DFT results

- monoclinic Br2ClY (space group C2/m, monoclinic): PET-OMat-S+D3(BJ) (machine-learned potential) modulus of rigidity (Hill average) 5.45 GPa, Hill-averaged Young's modulus 13.97 GPa, Poisson's ratio (Voigt–Reuss–Hill average) 0.282
- Ba2Au6SiGe (space group P4mm): PET-MAD-S 1.6 (machine-learned potential) modulus of rigidity (Hill average) 24.71 GPa, Hill-averaged Young's modulus 66.17 GPa, highest Gamma-point phonon wavenumber of the calculated cell 330.6 1/cm, mixing energy relative to BaAu3Ge and BaAu3Si in the P4/nmm structure -1.426 meV atom⁻¹, Poisson's ratio (Voigt–Reuss–Hill average) 0.339, aggregate compressional wave velocity VP 3.021 km s⁻¹
- tetragonal Mg-Ag-Al compound Mg6AgAl (space group I4/mmm, tetragonal): MACE-MPA-0 (machine-learned potential) modulus of rigidity (Hill average) 17.66 GPa, Hill-averaged Young's modulus 46.50 GPa, c11 63.15 GPa, c12 25.08 GPa, c13 37.94 GPa, c33 53.04 GPa
- Nb2WSiGe (space group Pmc21): MACE-MPA-0 (machine-learned potential) modulus of rigidity (Hill average) 98.48 GPa, Hill-averaged Young's modulus 255.8 GPa, highest Gamma-point phonon wavenumber of the calculated cell 386.4 1/cm, mixing energy relative to Nb2WSi2 and Nb2WGe2 in the P4/mbm structure 8.015 meV atom⁻¹, Poisson's ratio (Voigt–Reuss–Hill average) 0.299, aggregate compressional wave velocity VP 5.849 km s⁻¹
- rhombohedral Li-Cu compound LiCu3 (space group R-3m, rhombohedral): SevenNet-l3i5 (machine-learned potential) modulus of rigidity (Hill average) 36.21 GPa, Hill-averaged Young's modulus 97.32 GPa, c11 128.2 GPa, c12 91.78 GPa, c44 57.24 GPa, Poisson's ratio (Voigt–Reuss–Hill average) 0.344
- hexagonal La-Ir-Sn compound La6IrSn2 (space group P-62m, hexagonal): PET-OMat-S (machine-learned potential) modulus of rigidity (Hill average) 13.91 GPa, Hill-averaged Young's modulus 38.02 GPa, c11 64.96 GPa, c12 36.17 GPa, c13 43.11 GPa, c33 54.82 GPa
- orthorhombic Rb2Cu2HfTe4 (rubidium copper hafnium telluride) (space group C222, orthorhombic): PET-OMat-S (machine-learned potential) modulus of rigidity (Hill average) 12.28 GPa, Hill-averaged Young's modulus 30.79 GPa, Poisson's ratio (Voigt–Reuss–Hill average) 0.253, aggregate compressional wave velocity VP 2.583 km s⁻¹, isotropic aggregate VS 1.485 km s⁻¹, Debye temperature ΘD from the average sound velocity 153.6 K
- LuScGe2 (space group Pm): PET-OMat-S (machine-learned potential) modulus of rigidity (Hill average) 53.65 GPa, Hill-averaged Young's modulus 133.0 GPa, mixing energy relative to ScGe and LuGe in the Cmcm structure 11.97 meV atom⁻¹, Poisson's ratio (Voigt–Reuss–Hill average) 0.239, aggregate compressional wave velocity VP 4.596 km s⁻¹, isotropic aggregate VS 2.690 km s⁻¹
- Ga7N2P5 (space group I-4m2): MACE-MPA-0 (machine-learned potential) modulus of rigidity (Hill average) 41.02 GPa, Hill-averaged Young's modulus 106.2 GPa, c11 155.6 GPa, c12 48.31 GPa, c13 65.43 GPa, c33 110.8 GPa
- hexagonal Sc-Rh-In-Sn compound Sc3RhIn3Sn2 (space group P-62m, hexagonal): PET-OMAD-S (machine-learned potential) modulus of rigidity (Hill average) 31.08 GPa, Hill-averaged Young's modulus 82.41 GPa, c11 117.6 GPa, c12 72.03 GPa, c13 55.59 GPa, c33 110.8 GPa
- ScIn2Ga3N6 (space group P3m1): MACE-MPA-0 (machine-learned potential) modulus of rigidity (Hill average) 52.97 GPa, Hill-averaged Young's modulus 138.0 GPa, c11 194.2 GPa, c12 75.04 GPa, c13 71.01 GPa, c33 229.4 GPa
- orthorhombic La4NiPdN4 (lanthanum nickel palladium nitride) (space group Cmmm, orthorhombic): PET-OMat-S (machine-learned potential) modulus of rigidity (Hill average) 45.95 GPa, Hill-averaged Young's modulus 120.5 GPa, highest Gamma-point phonon wavenumber of the calculated cell 556.1 1/cm, mixing energy relative to La2NiN2 and La2PdN2 in the I4/mmm structure 9.562 meV atom⁻¹, Poisson's ratio (Voigt–Reuss–Hill average) 0.311, aggregate compressional wave velocity VP 4.779 km s⁻¹
- orthorhombic Lu-Au compound LuAu3 (space group Pmmn, orthorhombic): PET-OMat-S (machine-learned potential) modulus of rigidity (Hill average) 30.49 GPa, Hill-averaged Young's modulus 83.85 GPa, Poisson's ratio (Voigt–Reuss–Hill average) 0.375, aggregate compressional wave velocity VP 3.046 km s⁻¹, isotropic aggregate VS 1.361 km s⁻¹, Debye temperature ΘD from the average sound velocity 170.4 K
- rhombohedral Ba4O12RuTa2Zr (space group R-3m, rhombohedral): MACE-MPA-0 (machine-learned potential) modulus of rigidity (Hill average) 40.17 GPa, Hill-averaged Young's modulus 108.3 GPa, c11 197.8 GPa, c12 74.04 GPa, c13 76.92 GPa, c33 220.3 GPa
- trigonal Ga3In5S2Se6 (space group P3m1, trigonal): PET-OMat-S+D3(BJ) (machine-learned potential) modulus of rigidity (Hill average) 15.54 GPa, Hill-averaged Young's modulus 39.71 GPa, c11 74.06 GPa, c12 23.81 GPa, c13 12.75 GPa, c33 38.75 GPa
- rock-salt PbTe: r2SCAN meta-GGA modulus of rigidity (Hill average) 26.23 GPa, Hill-averaged Young's modulus 65.07 GPa, c11 113.8 GPa, c12 5.79 GPa, c44 15.43 GPa, Poisson's ratio (Voigt–Reuss–Hill average) 0.240 [experiment: shear modulus = 22 GPa (cubic, 293 K, polycrystal average from single-crystal data), Young's modulus = 58 GPa, C11 = 105.3 GPa (rock salt, 300 K), C12 = 7.7 GPa (single crystal, 298 K, adiabatic), C44 = 13.43 GPa (rock salt, 300 K), Poisson's ratio = 0.256 (isotropic average of measured elastic constants)]
- trigonal CInNSi (space group P3m1, trigonal): r2SCAN meta-GGA modulus of rigidity (Hill average) 105.0 GPa, Hill-averaged Young's modulus 262.7 GPa, c11 322.5 GPa, c12 94.86 GPa, c13 79.22 GPa, c33 439.7 GPa
- orthorhombic Ti-Nb-Ni compound TiNbNi2 (space group Imma, orthorhombic): PET-OMat-S (machine-learned potential) modulus of rigidity (Hill average) 58.96 GPa, Hill-averaged Young's modulus 157.9 GPa, highest Gamma-point phonon wavenumber of the calculated cell 264.0 1/cm, mixing energy relative to TiNi and NbNi in the P4/nmm structure -27.69 meV atom⁻¹, Poisson's ratio (Voigt–Reuss–Hill average) 0.339, aggregate compressional wave velocity VP 5.649 km s⁻¹
- monoclinic Ag-Cu compound Ag8Cu (space group C2/m, monoclinic): SevenNet-0 (machine-learned potential) modulus of rigidity (Hill average) 16.60 GPa, Hill-averaged Young's modulus 46.98 GPa, Poisson's ratio (Voigt–Reuss–Hill average) 0.415, aggregate compressional wave velocity VP 3.418 km s⁻¹, isotropic aggregate VS 1.301 km s⁻¹, Debye temperature ΘD from the average sound velocity 169.5 K
- monoclinic As4GaIn4P (space group Cm, monoclinic): MACE-MPA-0 (machine-learned potential) modulus of rigidity (Hill average) 23.88 GPa, Hill-averaged Young's modulus 62.89 GPa, Poisson's ratio (Voigt–Reuss–Hill average) 0.317, Vickers hardness (empirical model) 3.606 GPa, aggregate compressional wave velocity VP 4.167 km s⁻¹, isotropic aggregate VS 2.158 km s⁻¹
- KRbAg2O4 (space group Amm2): r2SCAN meta-GGA modulus of rigidity (Hill average) 14.65 GPa, Hill-averaged Young's modulus 38.31 GPa, mixing energy relative to RbAgO2 and KAgO2 in the Cmcm structure 5.856 meV atom⁻¹, Poisson's ratio (Voigt–Reuss–Hill average) 0.308, aggregate compressional wave velocity VP 3.546 km s⁻¹, isotropic aggregate VS 1.867 km s⁻¹
- tetragonal Ti-W-Cu compound TiWCu (space group P4/nmm, tetragonal): PET-OMat-S (machine-learned potential) modulus of rigidity (Hill average) 79.83 GPa, Hill-averaged Young's modulus 208.2 GPa, c11 266.2 GPa, c12 153.2 GPa, c13 116.8 GPa, c33 286.3 GPa
- orthorhombic Nb-Co-Ag compound Nb2Co3Ag (space group Ama2, orthorhombic): PET-OMat-S (machine-learned potential) modulus of rigidity (Hill average) 63.27 GPa, Hill-averaged Young's modulus 169.2 GPa, Poisson's ratio (Voigt–Reuss–Hill average) 0.337, aggregate compressional wave velocity VP 5.302 km s⁻¹, isotropic aggregate VS 2.627 km s⁻¹, Debye temperature ΘD from the average sound velocity 362.5 K
- monoclinic ScWN3 (scandium tungsten nitride) (space group P21/m, monoclinic): MACE-MPA-0 (machine-learned potential) modulus of rigidity (Hill average) 46.51 GPa, Hill-averaged Young's modulus 121.2 GPa, Poisson's ratio (Voigt–Reuss–Hill average) 0.303, aggregate compressional wave velocity VP 5.028 km s⁻¹, isotropic aggregate VS 2.673 km s⁻¹, Debye temperature ΘD from the average sound velocity 370.6 K
- tetragonal Pd-Al compound Pd8Al (space group I4/mmm, tetragonal): MACE-MPA-0 (machine-learned potential) modulus of rigidity (Hill average) 45.70 GPa, Hill-averaged Young's modulus 124.6 GPa, c11 236.4 GPa, c12 88.35 GPa, c13 136.8 GPa, c33 174.3 GPa
- tetragonal InGa4Sb5 (indium gallium antimonide) (space group I-4, tetragonal): GGA-PBEsol modulus of rigidity (Hill average) 28.15 GPa, Hill-averaged Young's modulus 70.93 GPa, c11 81.23 GPa, c12 30.20 GPa, c13 36.08 GPa, c33 75.86 GPa
- tetragonal Rh-Ni compound Rh3Ni (space group I4/mmm, tetragonal): PET-OMat-S (machine-learned potential) modulus of rigidity (Hill average) 121.3 GPa, Hill-averaged Young's modulus 310.3 GPa, c11 344.6 GPa, c12 183.2 GPa, c13 177.1 GPa, c33 348.4 GPa
- tetragonal Ti-W-Co compound Ti5WCo4 (space group P4/mmm, tetragonal): EAM (force field) modulus of rigidity (Hill average) 47.08 GPa, Hill-averaged Young's modulus 127.2 GPa, c11 166.8 GPa, c12 130.5 GPa, c13 131.7 GPa, c33 163.4 GPa
- monoclinic Ta-V-Rh-Ni compound Ta2V4RhNi (space group Pm, monoclinic): PET-OMat-S (machine-learned potential) modulus of rigidity (Hill average) 86.74 GPa, Hill-averaged Young's modulus 226.8 GPa, highest Gamma-point phonon wavenumber of the calculated cell 339.4 1/cm, mixing energy relative to V6RhNi and Ta6RhNi in the Pm-3 structure 37.18 meV atom⁻¹, Poisson's ratio (Voigt–Reuss–Hill average) 0.307, aggregate compressional wave velocity VP 5.463 km s⁻¹
- trigonal Nb-Cr-W-Os compound NbCrW2Os12 (space group P3m1, trigonal): MACE-MPA-0 (machine-learned potential) modulus of rigidity (Hill average) 199.4 GPa, Hill-averaged Young's modulus 507.2 GPa, highest Gamma-point phonon wavenumber of the calculated cell 220.0 1/cm, mixing energy relative to NbWOs6 and CrWOs6 in the P-3m1 structure 11.62 meV atom⁻¹, Poisson's ratio (Voigt–Reuss–Hill average) 0.272, aggregate compressional wave velocity VP 5.673 km s⁻¹
- rhombohedral Cr2ZnC (chromium zinc carbide) (space group R-3m, rhombohedral): MACE-MPA-0 (machine-learned potential) modulus of rigidity (Hill average) 78.08 GPa, Hill-averaged Young's modulus 196.2 GPa, c11 275.1 GPa, c12 74.74 GPa, c13 70.77 GPa, c33 230.0 GPa
- Cu4Ge2S2TeSe3 (space group P1): PET-OMat-S (machine-learned potential) modulus of rigidity (Hill average) 23.72 GPa, Hill-averaged Young's modulus 62.96 GPa, highest Gamma-point phonon wavenumber of the calculated cell 275.2 1/cm, mixing energy relative to Cu2GeSSe2 and Cu2GeSTe2 in the Imm2 structure 6.905 meV atom⁻¹, Poisson's ratio (Voigt–Reuss–Hill average) 0.327, aggregate compressional wave velocity VP 4.202 km s⁻¹